First-principles data

As measured, CdBi2O6 (P321) has a volume of 13.93 Å³/atom (diffraction).
Task: estimate the PBEsol result for CdBi₂O₆ [C2/m].
Answer: cell volume per atom 12.9 A^3/atom